First-principles data

rVV10+SOC predicts that AgBrCl (space group P2$_{1}$/m) has a density of states within about 0.2 eV of the Fermi level of 0.700 states/eV per atom.
HSE06 predicts that CdZn3S4 (space group R3m) (at 1.5 GPa) has a calculated band gap of 2.75 eV. In the lab, Cd0.25Zn0.75S (alloy, P63mc) shows a band gap of 3.2 eV (film, optical absorption).
PET-OMat-S (machine-learned potential) gives Sr$_{3}$Mg$_{2}$Cu$_{2}$As$_{4}$ (space group P$\bar{3}$m1) (remark: without LO-TO splitting) a top optical phonon of 278 cm-1.
r²SCAN+D3(BJ)-ATM+SOC gives BiTeF (space group P3m1) (uniaxial strain ∥ [11$\bar{2}$0]: +0.8%) a volume of 25.2 Å³/atom.